CrNaSe2 (space group R3m, No. 160) was studied in DFT-r2SCAN, where its directionally averaged hole effective mass (harmonic mean) equals 1.179 m_e and its highest spin magnetic moment among all atomic sites equals 3.088 μB. In the lab, CrNaSe2 (R-3m) shows an ordered moment of 2.36 μB (for Cr, powder neutron diffraction).
PbSnCs2Se6 (space group P1, No. 1) was studied in DFT-r2SCAN, where its directionally averaged hole effective mass (harmonic mean) equals 1.850 m_e.
HgCd5Te6 (space group P31m, No. 157) was studied in DFT-r2SCAN, where its directionally averaged hole effective mass (harmonic mean) equals 0.200 m_e and its ΔE_mix vs. P63mc HgTe and P63mc CdTe equals 2.236 meV atom⁻¹.
Within v2-sregTM, Al2TeSeS3 (space group Cm, No. 8) is found to have a directionally averaged hole effective mass (harmonic mean) of 0.382 m_e.
CaNaP (space group F-43m, No. 216) was studied in r2SCAN+D3(BJ) (remark: doubtful), where its directionally averaged hole effective mass (harmonic mean) equals 3.323 m_e.
Within DFT-r2SCAN, TiHf2SiC4 (space group P3m1, No. 156) is found to have a directionally averaged hole effective mass (harmonic mean) of 3.030 m_e.
Within r2SCAN+rVV10, NiCl2 (space group P63mc, No. 186) is found to have a directionally averaged hole effective mass (harmonic mean) of 1.171 m_e and a highest spin magnetic moment among all atomic sites of 1.594 μB. As measured, NiCl2 (R-3m) has an ordered moment of 2.11 μB (for Ni).
A sheet of ordered InSe0.75S0.25 (space group P2/m, No. 10) (1 layer thick) was studied in rVV10 (remark: doubtful), where its directionally averaged hole effective mass (harmonic mean) equals 3.642 m_e.
Within DFT-PBEsol, Cs2ThI6 (space group Fm-3m) (remark: doubtful) is found to have a directionally averaged hole effective mass (harmonic mean) of 0.947 m_e.
Rb3K2CuAs2 (space group R-3m) was studied in HISS (remark: doubtful), where its directionally averaged hole effective mass (harmonic mean) equals 1.346 m_e.
Within DFT-PBEsol, MnGe4Se5 (space group I4, No. 79) (remark: doubtful: the gap is so narrow that the bands may be inverted) is found to have a directionally averaged hole effective mass (harmonic mean) of 0.114 m_e.
Within DFT-r2SCAN, Sr8Si3GeO16 (space group P1, No. 1) (remark: doubtful) is found to have a directionally averaged hole effective mass (harmonic mean) of 2.635 m_e.
ordered Cs0.2Rb0.8I (space group R-3m, No. 166) was studied in DFT-PBEsol, where its directionally averaged hole effective mass (harmonic mean) equals 1.089 m_e.
A sheet of CaTlBr3 (space group P21/m) (2 layers) was studied in DFT-r2SCAN, where its directionally averaged hole effective mass (harmonic mean) equals 2.416 m_e.
FeLaSr2O6 (space group Fm-3m, No. 225) was studied in DFT-PBEsol (remark: not the ground state; doubtful), where its directionally averaged hole effective mass (harmonic mean) equals 1.771 m_e.
Within r2SCAN+D3(BJ), a sheet of InSbTe3 (space group Pnma, No. 62) (4-layer-thick film) is found to have a directionally averaged hole effective mass (harmonic mean) of 0.415 m_e.